| Crystal | Symmetry | System | experiment | Method | Remark | Cell volume per atom [Å3/atom] |
|---|---|---|---|---|---|---|
| Cr2Ru | Fd-3m | at 1.5 GPa | - | GAM | - | 12 |
| ReS2Se2W | P-6m2 | - | - | r²SCAN+D3(BJ) | - | 20 |
| Se4Te2VW2 | P3m1 | - | - | rVV10 | - | 24 |
| PPd3Pt | C2/m | -1% biaxial strain in the (001) plane | - | r²SCAN | - | 15 |
| BCl5H3NPbSi | P2_1/m | - | - | r²SCAN+D3(BJ) | - | 21 |
| Br2Pb3Te2 | C2/m | - | - | PET-MAD-S 1.6 (machine-learned potential) | - | 39 |
| ordered Si0.5Ge0.5C | P3m1 | - | - | SevenNet-l3i5 (machine-learned potential) | - | 11 |
| CO2 | Pa-3 | - | volume 14.82 Å³/atom (150 K, diffraction) | r²SCAN+D3(BJ) | doubtful: two programs disagree under rVV10 | 14 |
| NbNi | Pmma | +2.4% uniaxial strain along [001] | - | r²SCAN | - | 14 |
| OSc2Y2 | P4/mmm | at 2 GPa | - | GGA-PBEsol | - | 20 |
| W5MoN6 | P3m1 | - | - | MACE-MPA-0 (machine-learned potential) | - | 12 |
| LaMnNP | P4/nmm | - | - | LDA | doubtful | 14 |